DFT results

Crystal  Case  Theory  Remark  Result  measured
CsCl-type IrAl  substitutional Mg impurity at the Al site, on 1 of 16 sublattice sites  DFT (PBEsol)  -  N(E) within ~0.4 eV of E_F 0.228 states/eV per atom  -
HfSe3  substitutional S impurity at the Se site (3-fold site) in a sheet, on 1 of 48 sublattice sites  hybrid DFT (HSE06)  doubtful: it includes the strain energy of another functional's geometry  ΔE_sub -0.15 eV  -
wurtzite InAs  substitutional Al impurity at the In site, Al doping level: 5.56%  CAM-B3LYP  -  calculated largest energy gap near the Fermi level 3.110 eV; calculated highest occupied to lowest unoccupied eigenvalue gap 3.110 eV  InAs (wurtzite, P63mc): band gap = 0.48 eV (nanostructure, 10 K, polarized photocurrent spectroscopy)
TiPtSe4  Nb substituting for Ti in a sheet, 1 in 6  vdW-DF3-opt1  -  electron work function 4.89 eV  -